DFT results

BiSc$_7$Se$_{12}$ in C2/m, No. 12; r2SCAN; energy of formation -1.76 eV/atom
ZnReN$_3$ in R3c, No. 161; r2SCAN; energy of formation 0.12 eV/atom
YHf$_2$N$_2$ in R-3m, No. 166; r2SCAN; energy of formation -1.58 eV/atom
ZnAl5 in P63/mmc; r2SCAN; energy of formation 0.02 eV/atom
HgBe$_3$Te$_4$ in I-42m, No. 121; r2SCAN+rVV10; energy of formation -0.36 eV/atom
Ba$_4$YBi$_2$TaO$_{12}$ in Cm, No. 8; r2SCAN; energy of formation -2.73 eV/atom
PdBi$_2$ in P4/mmm, No. 123; r2SCAN+rVV10; energy of formation -0.12 eV/atom
K$_2$PdP$_2$ in Cmcm, No. 63; r2SCAN+rVV10; energy of formation -0.41 eV/atom
magnesium metatitanate (MgTiO$_3$) in C2/m, No. 12; r2SCAN+U; energy of formation -3.19 eV/atom; vs experiment: MgTiO3 (R-3): formation enthalpy = -1570 kJ/mol, or -3.26 eV/atom (298 K, Kubaschewski's thermochemical tables)
Mg$_6$Si$_4$C$_4$O$_7$ in P-3m1, No. 164; r2SCAN; energy of formation -1.99 eV/atom
K$_3$Cu$_2$MgF$_9$ in Cmcm, No. 63; r2SCAN; energy of formation -2.77 eV/atom
ScTa$_2$N$_3$ in P6$_3$/mmc, No. 194; r2SCAN; energy of formation -1.69 eV/atom
Zn(OH)$_2$·H$_2$O in P31c, No. 159; r2SCAN; energy of formation -1.15 eV/atom
AlZr$_6$N$_8$ in Fm-3m, No. 225; r2SCAN; energy of formation -1.78 eV/atom
lead carbonate (PbCO$_3$) in R32, No. 155; rev-vdW-DF2; energy of formation -1.44 eV/atom; vs experiment: PbCO3 (cerussite, Pnma): formation enthalpy = -699.2 kJ/mol (298.15 K)
BaSrSn in Pnma, No. 62; r2SCAN; energy of formation -0.79 eV/atom
Ca$_3$LaSi$_4$ in Pmm2, No. 25; r2SCAN; energy of formation -0.66 eV/atom
Mn$_2$Fe$_3$Al$_3$ in Cmmm, No. 65; r2SCAN; energy of formation -0.21 eV/atom
gamma-lanthanum metaborate; HSE06; energy of formation -2.88 eV/atom
Ge$_2$Bi$_2$Po$_3$Te$_2$ in P-3m1, No. 164; r2SCAN+D4; energy of formation -0.06 eV/atom
InGa$_5$Hf$_9$N$_9$S$_3$Cl$_3$ in P-3, No. 147; r2SCAN+rVV10; energy of formation -1.63 eV/atom
LaRhAs in I4$_1$md, No. 109; r2SCAN; energy of formation -1.28 eV/atom
PtSiS in P2$_1$3, No. 198; r2SCAN+rVV10; energy of formation -0.80 eV/atom
Nb$_3$W in Cmme, No. 67; r2SCAN; energy of formation -0.01 eV/atom
ScZr$_4$Os$_5$ in R-3m, No. 166; r2SCAN; energy of formation -0.62 eV/atom
kyanite-type Al$_2$GeO$_5$; r2SCAN; energy of formation -2.76 eV/atom
anatase-type stannic oxide; r2SCAN; energy of formation -1.78 eV/atom; vs experiment: SnO2 (P42/mnm): formation enthalpy = -137.8 kcal/mol (crystalline oxide)
Hf$_2$ZrO in Cc, No. 9; r2SCAN; energy of formation -1.48 eV/atom
LaCrTeO6 in P-31c; r2SCAN+U; energy of formation -2.40 eV/atom
CsErO$_2$ in I-42d, No. 122; PBE0; energy of formation -2.73 eV/atom
IrV$_2$O$_6$ in P4$_2$/mnm, No. 136; r2SCAN; energy of formation -2.06 eV/atom
BaCu$_2$O$_4$ in P4/mnc, No. 128; HSE06+D3; energy of formation -1.16 eV/atom